Computed values

| formula | symmetry | case | method | remark | result | measured |
|---|---|---|---|---|---|---|
| V3Ge | Cmcm | - | r2SCAN | - | bulk modulus B 193 GPa | V3Ge (Pm-3n): bulk modulus 170 GPa (300 K) |
| trigonal Zn3SiS2F6 | P-3m1 | - | SevenNet-l3i5+D3(BJ) (machine-learned potential) | - | cell volume per atom 16.6 Å3/atom | - |
| CdI2 | - | sheet | MS2 | - | valence band maximum below the vacuum level 6.59 eV | - |
| tetragonal Zn6NbMn | P4/mmm | - | r2SCAN | - | magnetic moment 0.34 μ_B/atom | - |
| LiRuO3 | P21/c | - | HSE06 | doubtful | largest single-site spin moment (m_max) 0.608 Bohr magnetons | - |
| tetragonal Sc2MgGeN4 | I-42m | -1% [100] uniaxial strain | HSE06 | - | theoretical E_gap 4.00 eV | - |
| rhombohedral ScY3O6 | R-3 | - | r2SCAN | - | cell volume per atom 14.1 Å3/atom | - |
| tetragonal InMn2Ta | P4/mmm | - | PBEsol | - | cell volume per atom 14.8 Å3/atom | - |
| cubic Sc4Po3Te | Pm-3m | - | PBEsol | without LO-TO splitting | top zone-centre optical mode 197 cm^-1 | - |
| orthorhombic MoP2 | Cmc21 | (001) in-plane biaxial strain of +0.8% | AM05 | - | average DOS within approximately ±0.2 eV of the Fermi level 0.180 states/eV per atom | - |
| YV2Ru3 | P4/mmm | on the lattice of YNb2Ru3 | r2SCAN | - | average DOS within approximately ±0.2 eV of the Fermi level 0.837 states/eV per atom | - |
| MnFePtCo | Imm2 | -1.2% uniaxial strain along [100] | HSE06 | doubtful: it relaxed to a cell whose proportions differ from the given one's by over 8% | average DOS within approximately ±0.4 eV of the Fermi level 0.351 states/eV per atom; largest single-site spin moment (m_max) 4.262 Bohr magnetons; uniaxial tensile stress (negative in compression) -2.880 GPa | - |
| monoclinic PtPdCo4 | Cm | in the ferromagnetic phase | HSE06 | - | theoretical E_gap 0.00 eV | - |
| tetragonal MgAg2Sr2O2Se2 | I4/mmm | - | r2SCAN | - | average electron effective mass 0.23 m0 | - |
| rhombohedral Sc2NaAsO6 | R3 | - | r2SCAN | - | average electron effective mass 0.92 m0 | - |
| tetragonal ZnRuMn2C | P4/mmm | fixed Mn2CoZnC cell | PBEsol+DMFT | - | long-time d-shell moment in the paramagnet (maximum over sites) 1.998 Bohr magnetons; highest instantaneous on-site magnetic moment of the d electrons 2.614 Bohr magnetons | - |
| monoclinic BiIn2LuTe4 | P2/m | - | r2SCAN | - | G_Hill 19.90 GPa; Young's modulus E in the Hill approximation 49.48 GPa; νH 0.243; isotropic aggregate VP 2.914 km s⁻¹; S-wave velocity of the polycrystalline material 1.697 km s⁻¹; Debye temperature derived from elastic moduli 173.4 K | - |
| Mn2CuCoSe4 | P-42m | - | MACE-MPA-0 (machine-learned potential) | - | formation energy -0.32 eV/atom | - |
| rhombohedral C4Cl3CoO4Ge | R3 | under 0.5 GPa | r2SCAN+D3(BJ) | - | theoretical E_gap 3.30 eV | - |
| Ta2MnFeIr2Al2 | P-4m2 | - | r2SCAN | - | second-order elastic constant C13 180.3 GPa; second-order elastic constant C33 370.6 GPa; second-order elastic constant C44 138.8 GPa; largest single-site spin moment (m_max) 1.570 Bohr magnetons; orbital magnetic moment μL of the most magnetic species 0.007 Bohr magnetons; νH 0.290 | - |
| cubic NiKCl3 | Pm-3m | - | LAK | not the ground state; doubtful | average DOS within approximately ±0.2 eV of the Fermi level 0.334 states/eV per atom | - |
| cubic NiTi4InSe8 | F-43m | fixed InCr4NiSe8 cell | PBEsol | - | magnetic moment 0.12 μ_B/atom | - |
| Ba2PH | P4/nmm | - | PBEsol | - | lowest q = 0 optical phonon frequency ν_opt (minus sign if imaginary) 23.14 cm^-1 | - |
| NbRu2Cu3Al2 | P3m1 | - | TM | - | average DOS within approximately ±0.2 eV of the Fermi level 0.414 states/eV per atom | - |
| trigonal Sn2ZrHf2S10 | P-3m1 | fixed Hf2ZrSn2Se10 cell | r2SCAN+D3(BJ) | - | average nearest-neighbour interatomic distance 2.592 angstrom; average distance from the S site to its 3 nearest neighbors 2.592 angstrom | - |
| HfScCu2Si2 | P21/m | - | PBEsol | - | cell volume per atom 15.1 Å3/atom | - |
| NaCl-type BaO | - | applied [001]–[110] shear of +1.5% | LDA | - | ΔE vs. the undeformed cell 0.529 meV atom⁻¹; shearing stress (τ) 0.557 GPa | - |
| monoclinic MoTiY2CSi2 | Cm | - | r2SCAN | - | mean radius of the first coordination shell around the titanium site 2.038 angstrom | - |
| triclinic SnCdAgCuSe2Te2 | P1 | - | PET-MAD-S 1.6 (machine-learned potential) | without LO-TO splitting | top zone-centre optical mode 207 cm^-1 | - |
| tetragonal MnRb2CsO4 | I-4 | - | r2SCAN | doubtful | hole conductivity effective mass (directional harmonic mean) 6.293 m0 | - |
| rhombohedral Ca3SeO6 | R-3 | - | TASK | - | average electron effective mass 1.07 m0 | - |
| hexagonal Li5Mg | P-62m | - | PBEsol | - | cell volume per atom 20.0 Å3/atom | - |